Simulation summary

Within DFT-PBE, LiCo3O6 [C2/m] is found to have a largest spin moment on one atom of 0.536 μB.

Within rev-vdW-DF2, VSiCSn [R3m] is found to have a magnetic moment of 0.5 μB/atom.

NiFe₇ [Im3̄m] (+3% uniaxial strain along [110], other dimensions held) was studied in DFT-PBE, where its density of states within about 0.2 eV of the Fermi level equals 0.889 states/eV per atom, its spin polarisation near the Fermi level equals -33.02 %, its largest spin moment on one atom equals 2.624 μB, its energy relative to the unstrained cell equals 7.392 meV/atom and its uniaxial stress, positive in tension equals 7.294 GPa.

GeSiCSn [Cm] was studied in DFT-PBE, where its volume equals 19 Å³/atom.

wurtzite ZnSe [P63mc] was studied in TPSS, where its volume equals 23 Å³/atom. As measured, ZnSe (P63mc) has a volume of 22.39 Å³/atom (diffraction).

CuPt-type GaAs₀.₅Sb₀.₅ was studied in DFT-PBEsol (remark: doubtful), where its lattice constant c equals 20.43 Å.

Na₂Sb₂TeSe₃ [Pm] was studied in GW (G0W0@PBE), where its theoretical smallest direct gap equals 1.497 eV.

AlGa₃Sb₃As [Amm2] was studied in MACE-MPA-0 (machine-learned potential) (remark: without LO-TO splitting), where its highest zone-center phonon equals 285 cm-1.

Within DFT-r2SCAN, InSc₂N₃ [I4/mmm] (-0.75% uniaxial strain along [110]) is found to have a lattice constant a of 3.214 Å, a lattice constant c of 13.78 Å, a density of 5.758 g/cm³, a mean distance to the nearest neighbour of 2.233 Å, a shortest distance from Sc to its first shell of neighbours of 2.219 Å and a longest distance from Sc to its first shell of neighbours of 2.314 Å.

ordered Ge₁.₅Si₁.₅N₄ [Imm2] (+3% biaxial strain in the (001) plane) was studied in DFT-PBEsol, where its theoretical smallest direct gap equals 1.784 eV.

Sn₃GeSi₂N₈ [Pm] was studied in revPBE (remark: doubtful: it includes the strain energy of another functional's geometry), where its formation energy equals 0.0 eV/atom.

Within PET-OMat-S (machine-learned potential), Sn₂Al₂Pd [P3̄m1] is found to have a lowest optical phonon at the zone centre (negative if imaginary) of 46.86 cm⁻¹.

Within r2SCAN+rVV10, rock-salt CdS [Fm3̄m] is found to have a theoretical smallest direct gap of 2.376 eV. Experiment gives CdS (P63mc) a band gap of 2.42 eV (bulk).

A two-dimensional crystal of GeBi₂SeTe₃ was studied in DFT-PBEsol, where its mean in-plane Young's modulus of the sheet equals 78.54 N/m.

Within DFT (LDA), NiPdPtFe [P2/m] (remark: doubtful: it includes the strain energy of another functional's geometry) is found to have a formation energy of -0.1 eV/atom.

Within PBE+D3(BJ), CuC₂N₂S₂ [P1̄] is found to have a density of states within about 0.2 eV of the Fermi level of 0.244 states/eV per atom.

Within DFT (LDA), a two-dimensional crystal of GeSc₂Se₂Te₂ is found to have a formation energy of -1.0 eV/atom.

ordered AlAs₀.₅Sb₀.₅ [R3m] (-1% biaxial strain in the (11-20) plane) was studied in DFT-PBE, where its energy relative to the unstrained cell equals 2.170 meV/atom and its mean in-plane stress, positive in tension equals -1.248 GPa.

VNbO₅ [Cm] (-2.4% biaxial strain in the (001) plane) was studied in RPBE, where its theoretical band gap equals 1.9 eV.

Within DFT-PBE, CuZnO2 [P3m1] (remark: without LO-TO splitting) is found to have a highest zone-center phonon of 454 cm-1.

Within DFT-PBE, KCs₂AsI₆ [Fm3̄m] is found to have a volume of 50 Å³/atom.

ordered Sn₀.₅Si₀.₅O₂ [P2₁/c] was studied in TASK, where its hole mass (harmonic mean over directions) equals 1.262 m_e.

Within DFT-PBEsol, AlMnLa₂O₆ [P4/mmm] (remark: doubtful) is found to have a density of states within about 0.2 eV of the Fermi level of 0.199 states/eV per atom, a spin polarisation near the Fermi level of -44.58 % and a largest spin moment on one atom of 3.129 μB.

BaKF₃ [Pm3̄m] was studied in PET-MAD-S 1.6 (machine-learned potential), where its shear modulus (Hill average) equals 15.61 GPa, its Young's modulus (Hill average) equals 42.25 GPa, its elastic constant C11 equals 143.8 GPa, its elastic constant C12 equals -0.06 GPa, its elastic constant C44 equals 1.10 GPa and its Poisson's ratio (Hill average) equals 0.353.

Within revPBE+D3(BJ), Ge₂SiC [P4̄m2] (-2% biaxial strain in the (001) plane) is found to have a density of states within about 0.2 eV of the Fermi level of 0.051 states/eV per atom, an energy relative to the unstrained cell of 8.705 meV/atom and a mean in-plane stress, positive in tension of -4.433 GPa.

Within DFT-PBE, NbTaSc₂Se₆ [R3] (+3% biaxial strain in the (0001) plane) is found to have a volume of 23 Å³/atom.

Within PBE+U, Mo₃VRb₂O₁₂ [C2] is found to have a largest spin moment on one atom of 0.980 μB.

anhydrite (CaSO4) [Cmcm] was studied in DFT (LDA), where its volume equals 12 Å³/atom. Experiment gives CaSO4 (Cmcm) a volume of 12.72 Å³/atom (diffraction).

Ge₂ZrTiO₆ [I4mm] was studied in DFT-PBEsol, where its lowest optical phonon at the zone centre (negative if imaginary) equals -186.0 cm⁻¹.

Within DFT (LDA), InGaAl2O6 [Cm] is found to have a theoretical smallest direct gap of 2.854 eV.

Within DFT-PBE, a two-dimensional crystal of BiSbSeTe₂ (remark: doubtful) is found to have an electron affinity of 4.3 eV.

Within DFT-PBEsol, GaAlSe₃ [R32] (remark: without LO-TO splitting) is found to have a highest zone-center phonon of 308 cm-1.